{"formula": "double perovskite Sr₂InOsO₆", "xc": "r²SCAN", "bulk modulus B [GPa]": 163}
{"formula": "nickel palladium arsenide Ni₈Pd₃As₄", "sg": "Fm3̄m", "xc": "r²SCAN", "bulk modulus B [GPa]": 192}
{"formula": "SrTeS3", "sg": "Pna21", "xc": "r²SCAN+rVV10", "bulk modulus B [GPa]": 32}
{"formula": "CoSbTe", "sg": "P2/m", "xc": "r²SCAN+rVV10", "bulk modulus B [GPa]": 101}
{"formula": "Ni12SiAs3", "sg": "P4/mmm", "xc": "r²SCAN", "bulk modulus B [GPa]": 208}
{"formula": "orthorhombic CrVO₄", "sg": "Cmcm", "xc": "r²SCAN+rVV10", "bulk modulus B [GPa]": 111, "measured": "bulk modulus 63 GPa (orthorhombic CrVO4-type (phase III), 300 K, high-pressure powder XRD)"}
{"formula": "Sc4Sb3Te", "sg": "Cmmm", "xc": "r²SCAN+rVV10", "bulk modulus B [GPa]": 72}
{"formula": "copper iron iridium sulfide CuFeIrS₄", "sg": "Imma", "xc": "r²SCAN", "bulk modulus B [GPa]": 109}
{"formula": "gadolinium palladium oxide GdPd₂O₄", "sg": "I4₁/a", "xc": "r²SCAN", "bulk modulus B [GPa]": 171}
{"formula": "cobalt nickel silicide CoNi₃Si₄", "sg": "P2₁/m", "xc": "r²SCAN", "bulk modulus B [GPa]": 190}
{"formula": "Nb₄SiB", "sg": "P4/mcc", "xc": "r²SCAN", "bulk modulus B [GPa]": 213}
{"formula": "yttrium sulfide Y₅S₇", "sg": "C2/m", "xc": "r²SCAN", "bulk modulus B [GPa]": 82}
{"formula": "CaBPO₅", "sg": "P3₁21", "xc": "r²SCAN", "bulk modulus B [GPa]": 107}
{"formula": "Ba₃Ge₂N₂", "sg": "P2₁/m", "xc": "r²SCAN", "bulk modulus B [GPa]": 45}
{"formula": "SrLaInO4", "sg": "Pnma", "xc": "r²SCAN", "bulk modulus B [GPa]": 118}
{"formula": "scandium oxide Sc₅O₇", "sg": "C2/m", "xc": "r²SCAN+rVV10", "bulk modulus B [GPa]": 161}
{"formula": "Mn₄FeGa intermetallic", "sg": "Cm", "xc": "r²SCAN", "bulk modulus B [GPa]": 95}
{"formula": "erbium molybdenum fluoride ErMoF₆", "sg": "Fm3̄m", "xc": "r²SCAN+U", "bulk modulus B [GPa]": 94}
{"formula": "KRhSn", "sg": "P4/nmm", "xc": "r²SCAN", "bulk modulus B [GPa]": 25}
{"formula": "Ac₄AsTe₃", "sg": "Cmmm", "xc": "r²SCAN+rVV10", "bulk modulus B [GPa]": 58}
{"formula": "Ca₃Pd₂Cu intermetallic", "sg": "Pnma", "xc": "r²SCAN", "bulk modulus B [GPa]": 46}
{"formula": "La₄Se₇S", "sg": "P1", "xc": "r²SCAN+D4", "bulk modulus B [GPa]": 68}
{"formula": "double perovskite Ba₂CdTeO₆", "xc": "r²SCAN+rVV10", "bulk modulus B [GPa]": 131}
{"formula": "Th₂Fe₂Ge₂N", "sg": "C2/m", "xc": "r²SCAN", "bulk modulus B [GPa]": 128}
{"formula": "Sc₄AsTe₃", "sg": "Cmmm", "xc": "r²SCAN", "bulk modulus B [GPa]": 71}
{"formula": "copper zirconium telluride CuZr₃₂Te₃₁", "sg": "Cm", "xc": "r²SCAN", "bulk modulus B [GPa]": 90}
{"formula": "barium iridium oxide Ba₄Ir₂O₉", "sg": "P6̄2m", "xc": "r²SCAN", "bulk modulus B [GPa]": 87}
{"formula": "Ir4BeGa3", "sg": "P4/mmm", "xc": "r²SCAN", "bulk modulus B [GPa]": 255}
{"formula": "La₂MgPd₂ intermetallic", "sg": "P4/mbm", "xc": "r²SCAN", "bulk modulus B [GPa]": 65}
{"formula": "ScP₃O₉", "sg": "Cc", "xc": "r²SCAN", "bulk modulus B [GPa]": 47}
{"formula": "Mn2Fe3Ga3", "sg": "Cmmm", "xc": "r²SCAN", "bulk modulus B [GPa]": 134}
{"formula": "gallium hafnium nitride GaHf₆N₃", "sg": "P2₁/m", "xc": "DFT-LDA", "bulk modulus B [GPa]": 184}